Calculated properties

[DFT (PBEsol)] monoclinic GaAl3N4 (Pm), under uniaxial strain of +1.2% in the [100] direction: distance from nitrogen to the furthest atom in its first coordination sphere = 1.957 angstrom, average strain perpendicular to the loading direction = -0.296 %
[SevenNet-0+D3(BJ) (machine-learned potential)] cubic Na3As (Fm-3m) (remark: without LO-TO splitting): top zone-centre optical mode = 184 cm⁻¹
[r2SCAN meta-GGA] Hg2WO4, 2D slab: ionisation energy = 6.58 eV
[r2SCAN meta-GGA] Eu3CeO4 (Amm2), at 15 GPa: net spin moment = 2.86 μB/atom
[PET-MAD-S 1.6 (machine-learned potential)] rhombohedral TiVSi2 (R-3m): E_form = -0.26 eV atom⁻¹
[r2SCAN meta-GGA] W (Im-3m): K0 = 331 GPa [measured: bulk modulus 299 GPa (single crystal, from elastic constants)]
[PET-OMat-S (machine-learned potential)] cubic AlIn3P4 (P-43m): atomic volume = 24.9 Å³/atom
[r2SCAN meta-GGA] TiSi (Cmmm) (remark: without LO-TO splitting): top zone-centre optical mode = 366 cm⁻¹
[PET-MAD-S 1.6 (machine-learned potential)] hexagonal Sc2In (P63/mmc): atomic volume = 23.1 Å³/atom
[MACE-MPA-0 (machine-learned potential)] tetragonal SrCaPb2O6 (I-42m), with the lattice vectors of SrCaSn2O6: lowest zone-centre optic mode frequency (negative when imaginary) = -186.0 cm⁻¹
[PBEsol+D3(BJ)] hexagonal MgF2 (P63/mmc): calculated band-gap energy = 5.65 eV [measured: MgF2 (P42/mnm): band gap 12.4 eV (reflectance)]
[DFT (PBE)] geversite (PtSb2) (remark: without LO-TO splitting): top zone-centre optical mode = 186 cm⁻¹ [measured: highest zone-centre phonon 202 cm⁻¹ (single crystal, 295 K, far-infrared reflectivity)]